Simulation summary

* CoSi2W (#123): PET-OMat-S (machine-learned potential) E_form -0.1 eV/atom
* SeSn, two-dimensional crystal, -0.75% in-plane biaxial strain: WC calculated direct gap Eg,dir 0.683 eV
* Hf4Ti4Si5 (Cmmm): MACE-MPA-0 (machine-learned potential) (remark: doubtful: it relaxed to a cell whose proportions differ from the given one's by over 8%; without LO-TO splitting) highest Γ-point phonon frequency 376 cm⁻¹
* MgPbS2 (#187): r²SCAN+rVV10 E_form -0.9 eV/atom
* GaS (#187), in the GaSe lattice: HSE06@PBE calculated direct gap Eg,dir 1.596 eV [experiment: unstrained GaS (P63/mmc): smallest direct gap 2.8 eV (298 K, approximate one-photon absorption edge)]
* GaTe (#160), in the GaSe lattice: r²SCAN (remark: doubtful: so small a gap may close between the k-points) calculated bandgap 0.0 eV [experiment: unstrained GaTe (C2/m): band gap 1.66 eV (298 K)]
* GeN4SiZn2 (#4): PBEsol calculated direct gap Eg,dir 2.675 eV
* CGa2O (#156), uniaxial strain ε = -1% along [11-20]: PBEsol average DOS within approximately ±0.2 eV of the Fermi level 0.123 states/eV per atom, E(ε) − E(0) 0.650 meV atom⁻¹, uniaxial stress σ (positive in tension) -1.730 GPa
* BaNb2O6Pb (#123), P4/mmm atomic arrangement with 33% mixed pairs: SevenNet-0 (machine-learned potential) total energy with respect to the Fm-3m-ordered phase -0.378 meV atom⁻¹
* hcp Ru (#194), +0.5% biaxial strain parallel to (0001): PET-OMat-S (machine-learned potential) min. optical phonon freq. at Γ (imag. as negative) 189.9 cm⁻¹
* CGe9 (#8): PBEsol average volume per atom 20 Å^3/atom
* O4VW (#65), uniaxial strain ε = +2.4% along [100]: WC average DOS within approximately ±0.2 eV of the Fermi level 0.509 states/eV per atom, spin polarization near EF 20.22 %, maximum local spin moment 1.368 μ_B, E(ε) − E(0) 9.941 meV atom⁻¹, uniaxial stress σ (positive in tension) 12.40 GPa
* AgCuNi4Sn2 (#166): PBEsol average volume per atom 13 Å^3/atom
* SnCd2SeTe2 (P3m1), on the lattice of SnGe2SeTe2: rev-vdW-DF2 average DOS within approximately ±0.2 eV of the Fermi level 0.150 states/eV per atom
* AlIn5P6 (#115), under 6 GPa pressure: PBEsol average volume per atom 23 Å^3/atom
* AuCoSn2 (#156): PET-OMat-S (machine-learned potential) elastic tensor component C44 43.31 GPa, Hill-averaged Poisson ratio 0.343, vL (polycrystal) 3.597 km s⁻¹, transverse acoustic velocity vT in polycrystalline form 1.760 km s⁻¹, elastic Debye temperature θD 216.5 K
* Mn4SeTe3 (#99): PBE maximum local spin moment 3.593 μ_B
* AsGa3PSb (#44): r²SCAN E_form -0.4 eV/atom
* N3Sc2Y (#71), uniaxial strain ε = +0.5% along [100]: PBEsol average volume per atom 12 Å^3/atom
* Nb3P4Ta (#166): PBEsol average DOS within approximately ±0.2 eV of the Fermi level 0.713 states/eV per atom, Hill-averaged shear modulus GH 87.28 GPa, Young's modulus (Voigt–Reuss–Hill average) 226.7 GPa, elastic tensor component C11 299.7 GPa, elastic tensor component C12 105.2 GPa, elastic tensor component C13 156.5 GPa
* Ag3Bi2K3 (#187): PBEsol calculated bandgap 0.0 eV
* Mo3Nb (#10): AM05 average volume per atom 16 Å^3/atom
* K2Na2OI2 (I4/mmm), +2.4% biaxial strain in the (001) plane: PET-OMAD-S+D3(BJ) (machine-learned potential) E(ε) − E(0) 3.629 meV atom⁻¹, mean in-plane stress σ∥ (positive = tensile) 0.806 GPa
* simple cubic Sn, under 8 GPa pressure: SCAN calculated bandgap 0.0 eV [experiment: Sn (α, Fd-3m) at ambient pressure: band gap 0.0 eV (0 K)]
* Os2ReSi2Y (#65): PBE largest Os–ligand distance in the first coordination shell 2.786 Å
* GaInO3 (#194), in the LuGaO3 lattice: PBE0@PBE calculated bandgap 3.2 eV [experiment: unstrained GaInO3 (β-Ga2O3 type, C2/m): band gap 3.3 eV (approximate)]
* CdCu3Mg2O6 (#156): optB88-vdW (remark: doubtful: it includes the strain energy of another functional's geometry) E_form -1.5 eV/atom
* wurtzite MgO (P63mc), on the lattice of ZnO: LDA calculated direct gap Eg,dir 3.517 eV [experiment: unstrained MgO (rock salt, Fm-3m): band gap 7.83 eV]
* CoCu (#187): PBEsol average volume per atom 11 Å^3/atom
* C4NbTa2V (#25), uniaxial strain ε = -1.5% along [100]: LDA E(ε) − E(0) 3.804 meV atom⁻¹, uniaxial stress σ (positive in tension) -7.696 GPa
* Re3S2Se6W (#156): LDA (remark: doubtful) average DOS within approximately ±0.4 eV of the Fermi level 0.682 states/eV per atom
* As4B2Ba3 (#19): r²SCAN (remark: doubtful) CBM effective mass 0.78 m0